First-principles data

We ran r²SCAN on YAg<sub>6</sub>Al<sub>4</sub> intermetallic (P-6m2) and found that its lattice constant a is 7.390 Å and its lattice constant c is 4.221 Å. When NiAu2Sn4 (C2/m) is calculated with r²SCAN, the lattice constant a is 7.601 Å, the lattice constant b is 4.365 Å, the lattice constant c is 9.623 Å, the density is 10.01 g/cm³, the mean distance to the nearest neighbour is 2.675 Å and the mean distance from Ni to its 8 nearest neighbours is 2.688 Å. We ran r²SCAN on vanadium substituting for tantalum in Hf<sub>2</sub>Ta<sub>2</sub>CN<sub>3</sub> (P-3m1) (on 1 of 8 sublattice sites) and found that its lattice constant a is 3.070 Å, its lattice constant c is 10.87 Å, its mean distance from the doped site to its 6 nearest neighbours is 2.208 Å and its change in volume per atom is -0.895 %. We ran r²SCAN on C substituting for N (site 3 of 5) in Ga7AlN5As3 (P1) (1 in 10) and found that its lattice constant a is 3.441 Å, its lattice constant b is 5.981 Å, its lattice constant c is 12.09 Å, its mean distance from the doped site to its 4 nearest neighbours is 2.023 Å and its change in volume per atom is -0.611 %. When Ba3Hf2O7 (I4/mmm) is calculated with r²SCAN, the lattice constant a is 4.160 Å, the lattice constant c is 21.78 Å, the density is 7.761 g/cm³, the mean distance to the nearest neighbour is 2.248 Å and the mean distance from Hf to its 6 nearest neighbours is 2.083 Å. When Mg<sub>2</sub>PdAu<sub>6</sub> intermetallic (C2/m) is calculated with r²SCAN, the lattice constant a is 12.45 Å, the lattice constant b is 3.955 Å and the lattice constant c is 6.565 Å. When Zr<sub>3</sub>Cr<sub>8</sub>Al intermetallic (P3m1) is calculated with r²SCAN, the lattice constant a is 4.987 Å and the lattice constant c is 8.018 Å. We ran r²SCAN on aluminum substituting for gallium in tantalum gallium phosphide (Ta<sub>4</sub>GaP) (P4/mcc) (on 1 of 4 sublattice sites) and found that its lattice constant a is 6.148 Å, its lattice constant c is 5.125 Å, its mean distance from the doped site to its 10 nearest neighbours is 2.684 Å and its change in volume per atom is 0.219 %. We ran r²SCAN on lead substituting for germanium in ordered Ge<sub>1.5</sub>Si<sub>1.5</sub>N<sub>4</sub> (P-6) (on 1 of 6 sublattice sites) and found that its lattice constant a is 7.938 Å, its lattice constant c is 3.030 Å, its mean distance from the doped site to its 4 nearest neighbours is 2.066 Å and its change in volume per atom is 3.646 %. We ran r²SCAN on antimony substituting for bismuth (site 2 of 2) in magnesium iron bismuth oxide (MgFeBi<sub>2</sub>O<sub>6</sub>) (R3) (on 1 of 8 sublattice sites) and found that its lattice constant a is 5.521 Å, its lattice constant c is 13.92 Å, its mean distance from the doped site to its 6 nearest neighbours is 2.037 Å and its change in volume per atom is 0.134 %. When Co substituting for Ni in B20 NiSi (P213) (25% Co) is calculated with r²SCAN, the lattice constant a is 4.434 Å, the mean distance from the doped site to its 7 nearest neighbours is 2.366 Å and the change in volume per atom is -2.039 %. When lithium substituting for titanium in corundum-type titanium(III) oxide (R-3c) (on 1 of 16 sublattice sites) is calculated with r²SCAN, the lattice constant a is 5.067 Å, the lattice constant c is 13.80 Å, the mean distance from the doped site to its 6 nearest neighbours is 2.122 Å and the change in volume per atom is -0.873 %. We ran HSE06 on BaAlSiH (P3m1) and found that its lattice constant a is 4.306 Å, its lattice constant c is 5.215 Å, its density is 3.835 g/cm³, its mean distance to the nearest neighbour is 2.140 Å and its mean distance from Ba to its 3 nearest neighbours is 2.575 Å. Experimentally, it has a = 4.309 Å (powder). We ran r²SCAN on ScCo intermetallic (Pm-3m) and found that its lattice constant a is 3.132 Å. Experimentally, ScCo (Pm-3m) has a = 3.16 Å (CsCl type). We ran r²SCAN on Zr4CN (F222) and found that its lattice constant a is 6.473 Å, its lattice constant b is 6.475 Å, its lattice constant c is 9.702 Å, its density is 6.385 g/cm³, its mean distance to the nearest neighbour is 2.269 Å and its mean distance from Zr to its 3 nearest neighbours is 2.286 Å. We ran r²SCAN on Pd substituting for Bi (site 2 of 2) in rhombohedral BaBiO3 (R-3) (1 in 8) and found that its lattice constant a is 6.108 Å, its lattice constant c is 14.88 Å, its mean distance from the doped site to its 6 nearest neighbours is 2.083 Å and its change in volume per atom is -3.330 %.